Computed values

[r2SCAN] Sr₅Ga₆O₁₄ in No. 36: incompressibility = 89 GPa
[r2SCAN+rVV10] Ba₂LaNbO₆ in No. 12: cell volume per atom = 16.0 A^3/atom [lab value: volume 16.10 Å³/atom (diffraction)]
[r2SCAN] SrMg₃Ga₂ in No. 12: formation energy = -0.31 eV atom⁻¹
[r2SCAN] Tm₃Sb in No. 86, (110) surface: hydrogen adsorption energy calculated with the r²SCAN functional = -1.24 eV
[r2SCAN] ErAgTe₂ in No. 113, (100) surface: specific surface energy = 0.46 J/m2
[HSE06] CaHgO₂ in No. 166: calculated min. direct gap = 4.25 eV, bandgap calculated with spin–orbit coupling (SOC) = 3.73 eV
[r2SCAN+rVV10] CuCd4Se5 in I-4m2, face: (1 1 10): percentage of total facet area from the {1 1 10} form in the equilibrium morphology = 62 %
[r2SCAN] SrCeO₃ in No. 148: magnetization M = 0.00 Bohr magnetons per atom
[r2SCAN+rVV10] Rb2Hg3Se4 in Ibam: shear modulus of elasticity = 9 GPa, elastic modulus (E) = 23 GPa
[r2SCAN] In₂TeO₆ in No. 136, (110) surface: ionisation energy = 7.48 eV
[TASK] stibioclaudetite (SbAsO3) in P21/c: calculated TASK band gap indirectness (E_dir − Eg) = 0.08 eV
[r2SCAN] La₅PdSe₄ in No. 87: shear modulus of elasticity = 29 GPa, elastic modulus (E) = 77 GPa
[r2SCAN+rVV10] NaSbSe₂ in No. 166: shear modulus of elasticity = 26 GPa, elastic modulus (E) = 65 GPa
[r2SCAN+rVV10] Sc6Pt5 in I4/mmm: volumetric mass density = 10.38 g/cm^3, energy relative to competing phases = 52 meV/atom, cohesive energy Ec = 6.25 eV atom⁻¹, N(EF) = 0.57 per eV per atom
[r2SCAN+rVV10] AgCSO₃F₃ in No. 148: formation energy = -1.35 eV atom⁻¹
[PBEsol] YTa₃N₆ in No. 11: magnetization M = 0.00 Bohr magnetons per atom
[r2SCAN+rVV10] MgCl₆ in No. 12, (100) surface: specific surface energy = 0.23 J/m2
[PBE0] NaBa17Ca9O27 in Cm: cell volume per atom = 18.3 A^3/atom
[r2SCAN+rVV10] La₄TeS₃ in No. 194: formation energy = -2.30 eV atom⁻¹
[r2SCAN] Ga₂SiS in No. 122: formation energy = -0.34 eV atom⁻¹
[r2SCAN+rVV10] Ca₄RhSn in No. 15 (remark: the magnetic order is undecided): largest atomic magnetic moment = 0.02 Bohr magnetons, volume magnetization μ0M = 0.02 T, magnitude of the spin polarization at the Fermi level = 8 %
[r2SCAN+rVV10] Nb₃VSe₆ in No. 182: volumetric mass density = 6.67 g/cm^3, energy relative to competing phases = -27 meV/atom, cohesive energy Ec = 5.26 eV atom⁻¹, N(EF) = 0.06 per eV per atom
[G0W0 from r2SCAN] BaSn₃O₄ in No. 190: calculated difference between the direct and fundamental G0W0 band gaps without excitonic effects = 0.00 eV
[G0W0 from r2SCAN (with r2SCAN's spin-orbit coupling added)] PbTi₂O₅ in No. 59: calculated direct bandgap Eg,dir (G0W0 with SOC) = 4.55 eV, calculated direct QP gap minus fundamental QP gap (G_0W_0, SOC included) = 0.18 eV